{"formula": "KCdP", "sg": "P63/mmc", "xc": "DFT (r2SCAN)", "E_f [eV per atom]": -0.48}
{"formula": "InIr2Y2", "sg": "Immm, orthorhombic", "case": "under biaxial strain of -3% in the (100) plane", "xc": "DFT (PBEsol)", "density of states within about 0.2 eV of the Fermi energy [states/eV per atom]": 0.679, "strain energy per atom [meV atom⁻¹]": 20.99, "direction-averaged in-plane stress σip (positive for tension) [GPa]": -5.639}
{"formula": "Na2BaSiS4", "sg": "I-42m", "xc": "DFT (r2SCAN)", "theoretical band gap Eg [eV]": 3.35}
{"formula": "FH7MgSrZn2", "sg": "Amm2, orthorhombic", "xc": "hybrid DFT (HSE06)", "theoretical density [g/cm³]": 3.287, "mean distance to the closest neighbouring atom [Å]": 1.833, "lattice constant a [Å]": 6.613, "lattice constant b [Å]": 5.876, "unit-cell parameter c [Å]": 6.988, "F–neighbour distance averaged over the 2 closest atoms [Å]": 2.205}
{"formula": "Bi4CdPb2Zn", "sg": "I-4, tetragonal", "xc": "DFT-LDA", "E_f [eV per atom]": 0.15}
{"formula": "Mn2S4Sn", "sg": "Cmmm, orthorhombic", "case": "applied [010]–[100] shear of +0.75%", "xc": "DFT (r2SCAN)", "lowest zone-center optical phonon frequency (negative if imaginary) [1/cm]": 74.70}
{"formula": "In3Ga2Tl2P7", "sg": "R3m", "xc": "HSE03", "theoretical band gap Eg [eV]": 0.55}
{"formula": "CrF3O3Rb3", "sg": "R3, rhombohedral", "case": "same cell size and shape as Rb3MoO3F3", "xc": "hybrid DFT (HSE06)", "theoretical band gap Eg [eV]": 4.12}
{"formula": "spinel zinc gallate", "sg": "Fd-3m, cubic", "case": "uniaxial strain ε = -1.5% along [111]", "xc": "PET-OMat-S (machine-learned potential)", "strain energy per atom [meV atom⁻¹]": 1.959, "σ (uniaxial, tension positive) [GPa]": -3.866}
{"formula": "AgAlS4Si", "sg": "I-4, tetragonal", "xc": "DFT (r2SCAN)", "elastic constant C13 [GPa]": 37.87, "elastic constant C33 [GPa]": 61.89, "elastic constant C44 [GPa]": 32.27, "Voigt-Reuss-Hill Poisson ratio ν_VRH": 0.277, "longitudinal sound velocity vl (polycrystalline) [km s⁻¹]": 4.801, "isotropic aggregate VS [km s⁻¹]": 2.666}
{"formula": "AlAs4GaIn2", "sg": "Pm, monoclinic", "xc": "HISS", "average volume per atom [Å³ per atom]": 25.2}
{"formula": "WSTe", "sg": "P3m1", "xc": "rVV10", "remark": "without LO-TO splitting", "highest optical phonon frequency at Γ [1/cm]": 343}
{"formula": "Y2CuGa", "sg": "Fm-3m", "xc": "DFT (r2SCAN)", "elastic constant C44 [GPa]": 44.79, "Voigt-Reuss-Hill Poisson ratio ν_VRH": 0.271, "longitudinal sound velocity vl (polycrystalline) [km s⁻¹]": 4.642, "isotropic aggregate VS [km s⁻¹]": 2.601, "elastic-constant Debye temperature TD [K]": 307.6}
{"formula": "cubic magnesium peroxide", "case": "under biaxial strain of -3% in the (001) plane, other dimensions fixed", "xc": "r2SCAN+rVV10", "strain energy per atom [meV atom⁻¹]": 21.99, "direction-averaged in-plane stress σip (positive for tension) [GPa]": -12.87}
{"formula": "AlIn2N3", "sg": "Fmm2, orthorhombic", "xc": "DFT (PBEsol)", "theoretical density [g/cm³]": 7.171, "mean distance to the closest neighbouring atom [Å]": 2.058, "lattice constant a [Å]": 4.454, "lattice constant b [Å]": 13.18, "unit-cell parameter c [Å]": 4.714, "avg. 1NN shell distance (N site) [Å]": 2.415}
{"formula": "chalcopyrite AgInS2", "sg": "I-42d", "case": "+3% shear strain between [100] and [001]", "xc": "DFT (PBEsol)", "lowest zone-center optical phonon frequency (negative if imaginary) [1/cm]": 33.56}
{"formula": "InN (indium(III) nitride)", "sg": "P6_3/mmc, hexagonal", "xc": "DFT (PBEsol)", "theoretical band gap Eg [eV]": 0.00, "expt.": "InN (P63mc): band gap 0.7 eV (photoluminescence)"}
{"formula": "AlCs2ScTe4", "sg": "C2, monoclinic", "case": "under biaxial strain of +3% in the (001) plane", "xc": "hybrid DFT (HSE06)", "theoretical band gap Eg [eV]": 2.86}
{"formula": "F8HfTh", "sg": "I-4m2, tetragonal", "xc": "DFT (PBEsol)", "Hill shear modulus [GPa]": 24.41, "VRH Young's modulus [GPa]": 64.66, "elastic constant C11 [GPa]": 195.6, "elastic constant C12 [GPa]": 60.05, "elastic constant C13 [GPa]": 40.60}
{"formula": "HgMoO4 (mercury(II) molybdate)", "sg": "C2/c, monoclinic", "case": "under biaxial strain of -2.4% in the (100) plane", "xc": "DD-RSH-CAM", "theoretical direct band gap [eV]": 4.639}
{"formula": "Al2AsGaP2", "sg": "P3m1, trigonal", "case": "uniaxial strain ε = -1% along [11-20]", "xc": "DFT (PBEsol)", "lowest zone-center optical phonon frequency (negative if imaginary) [1/cm]": 65.64, "directionally averaged lattice thermal conductivity κL at 300 K [W/(m K)]": 38.00, "phonon thermal conductivity perpendicular to the c-axis at 300 K [W/(m K)]": 42.48, "lattice contribution to the c-axis thermal conductivity at 300 K [W/(m K)]": 29.04, "lattice thermal conductivity (κxx + κyy + κzz)/3 at 300 K with one isotope per element [W/(m K)]": 38.52}
{"formula": "Ni2P2Zr", "sg": "I4/mmm, tetragonal", "case": "under biaxial strain of +0.5% in the (100) plane", "xc": "DFT (PBEsol)", "lowest zone-center optical phonon frequency (negative if imaginary) [1/cm]": 155.0}
{"formula": "Pb3SnTe4", "sg": "R-3m, rhombohedral", "xc": "hybrid DFT (HSE06)", "theoretical band gap Eg [eV]": 0.92}
{"formula": "TiSnO4", "sg": "I-4m2", "xc": "DFT (PBEsol)", "average volume per atom [Å³ per atom]": 12.7}
{"formula": "BaPbSe2", "sg": "P4/mmm", "xc": "TASK", "theoretical band gap Eg [eV]": 2.04}
{"formula": "BCa2Co2Si", "sg": "Immm, orthorhombic", "xc": "HISS", "theoretical band gap Eg [eV]": 0.00}
{"formula": "AsP7S12", "sg": "P1, triclinic", "xc": "rVV10", "theoretical band gap Eg [eV]": 1.97}
{"formula": "Ca2MgO4Sr", "sg": "Cmmm, orthorhombic", "xc": "DFT (PBEsol)", "E_f [eV per atom]": -2.82}
{"formula": "Bi2Hf3P2Ta", "sg": "P3m1, trigonal", "xc": "DFT (PBEsol)", "E_f [eV per atom]": -0.72}
{"formula": "Si3Sn2", "sg": "Imm2, orthorhombic", "case": "at a pressure of 4.5 GPa", "xc": "DFT (PBEsol)", "average volume per atom [Å³ per atom]": 23.8}
{"formula": "BaTiF6 (barium hexafluorotitanate)", "sg": "R-3m, rhombohedral", "xc": "DFT (r2SCAN)", "theoretical direct band gap [eV]": 5.167}
{"formula": "Ca2F8Sn", "sg": "C2/m, monoclinic", "case": "applied [010]–[001] shear of +0.75%", "xc": "DD-RSH-CAM", "theoretical band gap Eg [eV]": 11.41}